First-principles data

Formula, Symmetry, System, Theory, Remark, Result, experiment
orthorhombic ordered Na0.75Li0.25S, "Amm2, #38", -, DFT (PBEsol), -, atomic volume 24.6 Å^3/atom, -
Fe9CoPt2, C2/m, -, DFT (PBEsol), -, ΔH_f -0.02 eV/atom, -
orthorhombic ordered Mg0.25Zn0.75Se0.5Te0.5, "Cmm2, #35", -, HSE06 hybrid DFT, -, theoretical E_gap 2.06 eV, -
orthorhombic aluminum titanate (Al2TiO5), "Pnnm, #58", at 20 GPa, r2SCAN meta-GGA, doubtful, harmonic average of the effective mass of holes over crystal directions 2.932 m_0, -
PdAgSb4, P4/mmm, -, SevenNet-l3i5 (machine-learned potential), -, elastic tensor component C11 45.04 GPa; elastic tensor component C12 66.92 GPa; elastic tensor component C13 45.03 GPa; elastic tensor component C33 46.58 GPa; elastic tensor component C44 -33.19 GPa, -
CsCl-type cobalt monosilicide, "Pm-3m, #221", -1.6% uniaxial strain along [001], r2SCAN meta-GGA, -, magnetization M 0.45 μ_B/atom, -
monoclinic sodium aluminum vanadium oxide Na2AlVO4, "P2/m, #10", -, MACE-MPA-0 (machine-learned potential), not the ground state, bulk modulus B 121 GPa, -
orthorhombic W-Ir-Pt-Ag compound W4Ir2PtAg, "Pmm2, #25", +1% biaxial strain in the (001) plane, DFT (PBEsol), -, atomic volume 15.2 Å^3/atom, -
trigonal tantalum niobium tungsten carbide TaNb6WC4, "P3m1, #156", +1% biaxial strain in the (0001) plane, optB86b-vdW, -, "near-Fermi-level density of states (DOS, window half-width ≈ 0.4 eV) 0.460 states/eV per atom", -
orthorhombic BeZn3TeS3, "Amm2, #38", -, HSE06 hybrid DFT, -, density 4.343 g/cm³; ⟨d_NN⟩ 2.269 Å; unit cell dimension a 3.884 Å; length of lattice vector b 7.701 Å; cell parameter along the c axis 10.97 Å; Zn-site bond length averaged over the 4 nearest neighbours 2.407 Å, -
YCuCoP2, I-4m2, -, PET-OMat-S (machine-learned potential), -, elastic tensor component C44 79.13 GPa; isotropic Poisson ratio (VRH) 0.275; longitudinal wave speed c_L in a polycrystal 5.903 km s⁻¹; polycrystalline transverse sound velocity 3.291 km s⁻¹; Θ_D (elastic) 448.7 K, -
tetragonal Y-Ag-Al compound YAg2Al2, "I4/mmm, #139", -, r2SCAN meta-GGA, -, atomic volume 20.0 Å^3/atom, -
cubic ordered CsTa0.75Nb0.25O3, "Im-3m, #229", -, r2SCANh, -, "theoretical direct gap E_g,dir 2.771 eV", -
tetragonal ordered Ta3W0.5Mo0.5, "I4/mmm, #139", -, EAM (force field), -, elastic tensor component C44 96.64 GPa; isotropic Poisson ratio (VRH) 0.333; longitudinal wave speed c_L in a polycrystal 4.378 km s⁻¹; polycrystalline transverse sound velocity 2.190 km s⁻¹; Θ_D (elastic) 282.6 K, -
VBiO3, Pm-3m, on the lattice of AlBiO3, r2SCAN+SOC, -, theoretical E_gap 0.00 eV, -
triclinic lanthanum nickel platinum oxide La4Ni3PtO10, "P-1, #2", -1% biaxial strain in the (001) plane, SevenNet-l3i5 (machine-learned potential), -, atomic volume 13.4 Å^3/atom, -
TaC, P63/mmc, started as wurtzite, PET-MAD-S 1.6 (machine-learned potential), -, atomic volume 13.0 Å^3/atom, TaC (Fm-3m): volume 11.04 Å³/atom (diffraction)
monoclinic Cd6S2Se3Te, "Pm, #6", +0.8% uniaxial strain along [001], r2SCAN meta-GGA, -, unit cell dimension a 7.470 Å; length of lattice vector b 4.325 Å; cell parameter along the c axis 10.68 Å; density 5.308 g/cm³; ⟨d_NN⟩ 2.614 Å; shortest Te–neighbor distance in the first coordination shell 2.784 Å, -
rhombohedral Cu-In-Bi compound CuIn2Bi, "R3m, #160", -1.2% biaxial strain in the (0001) plane, HSE06 hybrid DFT, -, theoretical E_gap 0.00 eV, -
monoclinic C6H16ClIN2Zn, "C2/c, #15", -, r2SCAN+D3(BJ), -, unit cell dimension a 22.76 Å; length of lattice vector b 7.193 Å; cell parameter along the c axis 14.90 Å; density 2.004 g/cm³; ⟨d_NN⟩ 1.251 Å; interaxial angle β in the conventional cell 110.9 deg, -
WTi3O8, Immm, -, v2-sregTM, -, "near-Fermi-level density of states (DOS, window half-width ≈ 0.4 eV) 0.462 states/eV per atom; spin polarisation near the Fermi level 36.97 %; largest atomic spin magnetic moment 0.762 Bohr magnetons", -
FePtPd3Ir3, Pmm2, spins 120° spiral, DFT (PBEsol), -, ⟨d_NN⟩ 2.670 Å, -
tetragonal K-Cu-Bi compound KCu4Bi3, "P4/mmm, #123", -, r2SCAN meta-GGA, -, density 8.348 g/cm³; ⟨d_NN⟩ 2.799 Å; unit cell dimension a 3.703 Å; cell parameter along the c axis 13.35 Å; Cu-site bond length averaged over the 9 nearest neighbours 2.799 Å, -
orthorhombic ordered PbMg3Se2Te1.5S0.5, "Fmm2, #42", -, PET-OMat-S (machine-learned potential), -, atomic volume 32.1 Å^3/atom, -
YPo, Fm-3m, -, DFT-LDA, -, atomic volume 29.7 Å^3/atom, volume 30.53 Å³/atom (diffraction)
monoclinic Ti-Ni compound TiNi5, "C2/m, #12", -, MEAM (force field), -, Θ_D (elastic) 479.4 K, -
AuSe, I4/m, -, r2SCAN meta-GGA, -, unit cell dimension a 8.607 Å; cell parameter along the c axis 5.307 Å; density 9.323 g/cm³; ⟨d_NN⟩ 2.492 Å, -
orthorhombic Nb-W-Cu-Rh compound NbWCu2Rh2, "Imm2, #44", -, SevenNet-l3i5 (machine-learned potential), without LO-TO splitting, highest optical phonon frequency at Γ 348 cm^-1, -
hexagonal lithium peroxide, "P6_3/mmc, #194", +1.5% uniaxial strain along [1-100], r2SCAN meta-GGA, doubtful, harmonic average of the effective mass of holes over crystal directions 2.486 m_0, -
CsYHgSe3, Cmcm, -, DFT (PBEsol), -, harmonic average of the effective mass of holes over crystal directions 0.396 m_0, -
hexagonal Nb-Au compound NbAu2, "P6/mmm, #191", +3% biaxial strain in the (0001) plane, HSE06 hybrid DFT, -, theoretical E_gap 0.00 eV, -
rhombohedral ordered In0.4Ga0.6P0.4Sb0.6, "R3m, #160", -, DFT (PBEsol), -, atomic volume 27.3 Å^3/atom, -